Q: What does DFT-HSE06 give for a F_{S} center in NbS in P-3m1, no. 164 (on 1 of 18 sublattice sites)?
A: The ΔE_sub is -0.40 eV.

Task: estimate the DFT-r2SCAN result for a Cl_{S} center in Cu3AsS4 in P-43m, no. 215 (on 1 of 16 sublattice sites).
Answer: N(E) within ~0.4 eV of EF 0.347 states/eV per atom

Task: estimate the vdW-DF3-opt2 result for a Br_{F} center (3-fold site) in β-ZrBaF6 (on 1 of 24 sublattice sites) (remark: doubtful: it includes the strain energy of another functional's geometry).
Answer: ΔE_sub 3.72 eV

Task: estimate the PET-OMat-S (machine-learned potential) result for ZnPd4Ti4 in I4/mmm, no. 139.
Answer: softest optical mode frequency at q = 0 (negative if unstable) 71.23 cm^-1

Q: What does r2SCAN+rVV10 give for the (100) surface plane of Co3Si in Pmmn, no. 59 (7.9 Å thick)?
A: The magnetic moment per atom is 1.18 μB/atom.

Q: What does r2SCAN+D4 give for the (010) surface plane of Al5NAs4 in Cm, no. 8 (7.7 Å thick) (remark: doubtful: it includes the strain energy of another functional's geometry)?
A: The surface formation energy is 0.81 J m⁻².

Task: estimate the r2SCAN+D3(BJ) result for a two-dimensional (2D) nanosheet of Mo2Nb2S3Se5 in Cm, no. 8 (2 ML).
Answer: cleaving energy 0.50 J m⁻²

Task: estimate the HISS result for a V_{Ni}⁰ center (11-fold site) in Sn4Ag2Ni3Pd3 in P2/m, no. 10 (cell size N_atoms = 24).
Answer: N(E) within ~0.4 eV of EF 0.247 states/eV per atom

Q: What does DFT-r2SCAN give for a Hf_{Sc} center in Cu3Au-type Ir3Sc (on 1 of 8 sublattice sites)?
A: The N(E) within ~0.4 eV of EF is 0.869 states/eV per atom.

Experiment gives TiNi (P21/m) a volume of 13.68 Å³/atom (diffraction).
Task: estimate the DFT-r2SCAN result for TiNi in P31m, no. 157.
Answer: volume 13.3 Å³/atom

Q: What does r2SCAN+rVV10 give for a sheet of ScGeBiTe4 in R3m (1 layer) (remark: doubtful: it includes the strain energy of another functional's geometry)?
A: The E_f is -0.54 eV atom⁻¹.

Task: estimate the DFT-HSE06 result for the (11-20) surface plane of Ga4BP5 in R3m, no. 160 (5.6 Å thick).
Answer: E_vac − E_CBM 4.61 eV

Task: estimate the DFT-HSE06 result for the (010) surface of CdGePAs in Cc (12.4 Å film).
Answer: E_vac − E_CBM 4.19 eV

Q: What does DFT-r2SCAN give for a vanadium-on-Nb substitution in Ni2FeNb in I4/mmm, no. 139 (on 1 of 9 sublattice sites) (remark: doubtful)?
A: The ΔE_sub is -0.08 eV.

Task: estimate the DFT-r2SCAN result for Ga4CuIr2Sr in R-3m, no. 166.
Answer: cell parameter a 4.238 Å, lattice parameter c 27.68 Å, crystal density 9.422 g cm⁻³, average nearest-neighbor distance 2.625 Å and closest atom–atom distance 2.534 Å

Task: estimate the EV93 result for the (110) surface plane of Cu2AgPt in P4/mmm, no. 123 (3.9 Å thick) (remark: doubtful).
Answer: workfunction 4.34 eV